* MgCd4Se5 in Cm: PET-OMAD-S (machine-learned potential) mean atomic volume 27.7 Å³/atom
* D03 NiFe3: MEAM (force field) mean atomic volume 11.7 Å³/atom
* hcp Mg in P63/mmc, no. 194: PET-MAD-S 1.6 (machine-learned potential) mean atomic volume 22.8 Å³/atom; vs lab value: volume 23.79 Å³/atom (diffraction)
* Ge2ScSb3Se4Te4 in C222: PET-OMat-S (machine-learned potential) mean atomic volume 29.3 Å³/atom
* Ca2PbO4 (calcium lead oxide) in Pbam, no. 55: PBEsol mean atomic volume 13.7 Å³/atom; vs lab value: volume 13.73 Å³/atom (diffraction)
* ordered W0.5Mo0.5S2 in Pm, no. 6: PET-OMAD-S+D3(BJ) (machine-learned potential) mean atomic volume 16.3 Å³/atom
* phi-AgIn2 in I4/mcm: r²SCAN mean atomic volume 22.4 Å³/atom; vs lab value: volume 22.17 Å³/atom (diffraction)
* α-Ca: PBE mean atomic volume 42.3 Å³/atom; vs lab value: volume 43.34 Å³/atom (diffraction)
* PdPtCl4 in Pc: PBE+D3(BJ) mean atomic volume 22.8 Å³/atom
* GeSi5 in Imm2: PET-MAD-S 1.6 (machine-learned potential) mean atomic volume 20.6 Å³/atom
* TiGeO4 in I41/a, no. 88: SevenNet-0 (machine-learned potential) mean atomic volume 9.9 Å³/atom
* LiF (lithium fluoride) in Pm-3m, no. 221: PBEsol mean atomic volume 8.0 Å³/atom; vs lab value: LiF (Fm-3m): volume 8.17 Å³/atom (diffraction)